{"formula": "Ga₇Li₂", "sg": "R3m", "xc": "HSE06", "calculated Eg [eV]": 0.2}
{"formula": "BaSrZrSnO6", "sg": "F-43m", "case": "start: r²SCAN", "xc": "GW (G0W0@r2SCAN)", "calculated Eg [eV]": 6.6}
{"formula": "Al₂GeTe", "sg": "P4̄m2", "xc": "evGW0", "calculated Eg [eV]": 1.3}
{"formula": "Au₃Rh₃Sc₂", "sg": "Pmmm", "xc": "r2SCAN+rVV10", "calculated Eg [eV]": 0.0}
{"formula": "GaSc₃O₆", "sg": "Ia3̄", "xc": "HSE06", "calculated Eg [eV]": 4.4}
{"formula": "copper metavanadate", "sg": "P1̄", "xc": "r2SCAN+U", "calculated Eg [eV]": 1.4}
{"formula": "HfW2O8", "sg": "C2/c", "xc": "DD-r2SCANH with spin-orbit coupling", "calculated Eg [eV]": 5.9}
{"formula": "AgZn₂O₄B", "sg": "P2₁/c", "xc": "HSEsol", "calculated Eg [eV]": 2.6}
{"formula": "La7Ta3W4O30", "sg": "R3", "xc": "HSE06", "calculated Eg [eV]": 4.8}
{"formula": "SnLi₂Se₃", "sg": "Cc", "xc": "HSE06+D3", "calculated Eg [eV]": 2.3}
{"formula": "Ca3Al3TaSi2O14", "sg": "P321", "xc": "r2SCAN", "calculated Eg [eV]": 5.3}
{"formula": "Sn₂Hg₃Ag₄Se₉", "sg": "Cm", "xc": "HSE06", "calculated Eg [eV]": 0.3}
{"formula": "NbYSi", "sg": "P4/nmm", "xc": "r2SCAN+rVV10", "calculated Eg [eV]": 0.0}
{"formula": "Tl2Mg2S5", "sg": "P-3m1", "xc": "HSE06", "calculated Eg [eV]": 1.5}
{"formula": "InBiO₄", "sg": "P2/c", "xc": "HSE06", "calculated Eg [eV]": 1.2}
{"formula": "Cd₇CaO₈", "sg": "Fmm2", "xc": "HSE06", "calculated Eg [eV]": 1.4}
{"formula": "AlBiTeO₆", "sg": "P312", "xc": "HSE06", "calculated Eg [eV]": 3.9}
{"formula": "SnGa₂MgN₄", "sg": "Pmn2₁", "xc": "HSE06", "calculated Eg [eV]": 2.6}
{"formula": "zirconium sulphate", "sg": "Pnma", "xc": "G0W0 with spin-orbit coupling", "calculated Eg [eV]": 6.7}
{"formula": "Al₂BaSe₄", "sg": "Cccm", "xc": "HSE06", "calculated Eg [eV]": 4.0}
{"formula": "Ba₃Si₂As₄", "sg": "C2/c", "xc": "HSE06", "calculated Eg [eV]": 1.4}
{"formula": "CaAl2Si2-type Cd₂BaAs₂", "measured": "band gap = 0.73 eV (powder, photoluminescence)", "xc": "r2SCAN+rVV10", "calculated Eg [eV]": 0.7}
{"formula": "Y2Sc2Ga2O", "sg": "I4/mmm", "xc": "HSE06", "calculated Eg [eV]": 0.0}
{"formula": "Ba₃Sb₂O₈", "sg": "R3̄m", "xc": "HSE06", "calculated Eg [eV]": 4.7}
{"formula": "Na2CuP", "sg": "Cmcm", "xc": "DD-r2SCANH with spin-orbit coupling", "calculated Eg [eV]": 1.4}
{"formula": "La2HfO5", "sg": "Pnma", "xc": "HSE06", "calculated Eg [eV]": 5.3}
{"formula": "CoTa2O6", "sg": "P42/mnm", "measured": "band gap = 3.22 eV (trirutile, powder, UV-Vis diffuse reflectance)", "xc": "HSE06", "calculated Eg [eV]": 3.9}
{"formula": "La₂BaO₄", "sg": "Fd3̄m", "xc": "G0W0 with spin-orbit coupling", "calculated Eg [eV]": 5.2}
{"formula": "potassium trivanadate", "sg": "P2₁/m", "measured": "band gap = 1.91 eV (powder, diffuse reflectance)", "xc": "DD-RSH-CAM", "calculated Eg [eV]": 5.0}
{"formula": "zinc telluride", "sg": "P6₄22", "measured": "ZnTe (zinc blende, F-43m): band gap = 2.25 eV", "xc": "DD-RSH-CAM with spin-orbit coupling", "calculated Eg [eV]": 1.5}
{"formula": "Mo₇CoBa₂₄O₄₈", "sg": "P1̄", "xc": "r2SCAN", "calculated Eg [eV]": 0.4}
{"formula": "α-lanthanum(III) sulfide", "measured": "La2S3 (phase not stated): band gap = 2.77 eV", "xc": "HSE06", "calculated Eg [eV]": 1.7}